compound; space group; experiment; method; mean atomic volume [Å^3/atom]
Al2InPt8; C2/m; -; r²SCAN; 15.4
AuRbSe; Cmcm; volume = 31.76 Å³/atom (diffraction); r²SCAN+rVV10; 31.3